Computed values

SnSTe [Aem2] by hybrid DFT (HSE06) (remark: doubtful: a label or description may not fit the structure that was computed) -> DOS near E_F (about ±0.4 eV) 0.161 states/eV per atom
cadmium aluminate [P21/m, #11] by DFT (r2SCAN) -> cell length a 5.569 Å, lattice parameter b 3.716 Å, c 7.020 Å, crystal density 5.343 g/cm^3, average nearest-neighbor distance ⟨d_NN⟩ 1.937 Å, lattice parameter β (conventional cell) 99.77 deg
C4H5F2NO2 [P21/c, #14] by rVV10 -> electron effective mass m* 3.05 m_e
ZnCa [Pm-3m, #221] by LDA (VWN) -> DOS near E_F (about ±0.2 eV) 0.688 states/eV per atom, Fermi-surface average of v_F 5.964 10⁵ m/s
hafnium orthosilicate [Cmmm, #65], +2.4% biaxial strain in the (010) plane by vdW-DF3-opt2 -> computed minimum direct band gap 1.815 eV
Cr7V [I4/mmm, #139], at 6 GPa by MACE-MPA-0 (machine-learned potential) -> elastic modulus C44 93.54 GPa, ν_VRH 0.285, longitudinal wave velocity of the polycrystalline aggregate 7.392 km s⁻¹, transverse acoustic velocity v_T in polycrystalline form 4.054 km s⁻¹, elastic-constant Debye temperature T_D 593.2 K
Ga3Al3P4Sb2 [P3m1] by PET-OMAD-S (machine-learned potential) -> heat of formation -0.28 eV per atom
In2Ga3As5 [Imm2], +1% biaxial strain in the (001) plane by WC -> strain energy E_s 1.429 meV atom⁻¹, mean biaxial stress (tension positive) 0.885 GPa
cobalt trichloride [P-31m, #162] by r2SCAN+rVV10 -> energy at which optical absorption first reaches 10 per micrometre 1.946 eV, reflectivity at 589 nm 26.72 %, index of refraction at 589 nm 2.967, 589 nm extinction coefficient 0.678, index of refraction at 193 nm 1.341, 193 nm extinction coefficient 1.185
ordered SrHf0.5Ti0.5O3 [P4mm, #99] by MACE-MPA-0 (machine-learned potential) -> softest optical mode frequency at q = 0 (negative if unstable) -196.4 cm^-1
NiAs-type MgTe [P63/mmc], +1% uniaxial strain along [1-100] by SCAN0 -> computed minimum direct band gap 3.785 eV, strain energy E_s 0.505 meV atom⁻¹, σ_uniaxial (tensile > 0) 0.672 GPa [experiment: unstrained MgTe (F-43m): band gap 3.5 eV (quoted in the Experimental column of Table 1)]
magnesium phosphide [C2/m, #12], -2.4% biaxial strain in the (001) plane by hybrid DFT (HSE06) -> computed energy band gap 2.01 eV [experiment: unstrained Mg3P2 (Ia-3): band gap 1.6 eV (approximate value)]